[LDA (VWN)] MoWTe₄ in P6̄m2, No. 187: conduction-band effective mass = 0.46 m0
[PBE+U] AgZnCrF6 in P42nm: magnetic moment = 0.33 μB per atom
[rVV10] Pb2SSe in P4/nmm: formation enthalpy = -0.63 eV/atom
[PBE] C54-titanium disilicide, +1.5% biaxial strain in the (001) plane: volume = 14.5 Å^3/atom; vs experiment: unstrained TiSi2 (Fddd): volume 14.14 Å³/atom (diffraction)
[PET-OMat-S (machine-learned potential)] TiCr₂NbP₄ in Pm, No. 6, at 6 GPa: volume = 14.2 Å^3/atom
[r2SCAN] CoSb3 in Im-3: lowest optical-branch frequency at the BZ center (negative for an imaginary mode) = 81.95 cm^-1
[PBEsol] PtRu in P6̄m2, No. 187, -1.5% biaxial strain in the (11-20) plane: density of states within about 0.2 eV of the Fermi energy = 1.305 states/eV per atom, average Fermi velocity = 3.693 10⁵ m/s, total energy per atom referenced to zero strain = 9.504 meV atom⁻¹, average in-plane stress (tensile positive) = -6.820 GPa
[PBEsol] TlMo₃Te₃ in P6₃/m, No. 176, -1.5% biaxial strain in the (10-10) plane: c = 4.494 angstrom, mass density = 8.419 g/cm^3, average nearest-neighbor distance = 2.831 angstrom, distance from tellurium to the closest atom in its first coordination shell = 2.808 angstrom, maximum distance from Te to its first-shell neighbors = 2.835 angstrom, lattice strain perpendicular to the (101̄0) planes = 1.446 %; vs experiment: unstrained TlMo3Te3 (Tl2Mo6Se6 type, P63/m): a = 9.428, c = 4.583 Å (single crystal, X-ray diffraction)